DFT (PBE) run on HfZrSnS6 (P3m1), at p = 2 GPa finished: cell volume per atom = 21 Å3/atom
PET-OMAD-S (machine-learned potential) run on L11 PtCu (R-3m), at 12 GPa finished: enthalpy per atom referenced to the CsCl-type polymorph = -56.57 meV/atom
PET-MAD-S 1.6 (machine-learned potential) run on open-framework elemental silicon (Si24), at p = 2 GPa finished: cell volume per atom = 21 Å3/atom; vs measured: Si (Fd-3m) at ambient pressure: volume 20.02 Å³/atom (diffraction)
r2SCAN meta-GGA run on aluminum orthophosphate (I-4) finished: calculated lowest direct bandgap = 6.489 eV
SevenNet-0 (machine-learned potential) run on RuVSi4 (P4/mmm) finished: bulk modulus B0 = 144 GPa
r2SCAN meta-GGA run on TaNb2VC2 (Cm), uniaxial [100] strain of +1.2% finished: cell volume per atom = 13 Å3/atom
PBE0@PBE run on Na2Pb2Cl3I3 (P-4m2) finished: calculated electronic band gap = 3.4 eV
DFT (PBE) run on CdZnSn2O6 (R3), biaxially strained by -2.4% in the (0001) plane, cell otherwise fixed finished: ⟨dNN⟩ = 2.058 Å, distance from zinc to the closest atom in its first coordination shell = 2.048 Å, d_max from Zn to its first coordination shell = 2.048 Å
DFT (PBE) run on zinc-blende indium(III) nitride finished: Vickers hardness (empirical model) = 7.729 GPa, longitudinal sound speed in the polycrystalline material = 5.342 km/s, transverse acoustic velocity vT in polycrystalline form = 2.779 km/s, ΘD (elastic) = 366.4 K; vs measured: InN (P63mc): Vickers hardness 11.2 GPa; InN (wurtzite, P63mc): Debye temperature 660 K (calorimetric, calorimetry)
MACE-MPA-0 (machine-learned potential) run on ScBi2FeO6 (R3), uniaxial [0001] strain of +1.2% finished: energy difference ΔE with respect to the unstrained lattice = 0.842 meV/atom, longitudinal stress in uniaxial tension (+) or compression (−) = 1.644 GPa
r2SCAN meta-GGA run on Na2TaNbO6 (Pmm2), at 9 GPa (remark: doubtful) finished: harmonic mean of the directional hole effective masses = 1.543 m₀
DFT (PBE) run on Fe2ScIn3S8 (R-3m), biaxially strained by +1.5% in the (0001) plane, cell otherwise fixed finished: electronic density of states near the Fermi level (within about 0.4 eV) = 0.392 states/eV per atom, spin polarisation in the vicinity of the Fermi level = -98.34 %, maximum site-projected spin moment = 3.303 μB, energy difference ΔE with respect to the unstrained lattice = 4.763 meV/atom, half-trace of the in-plane stress tensor (compression negative) = 2.375 GPa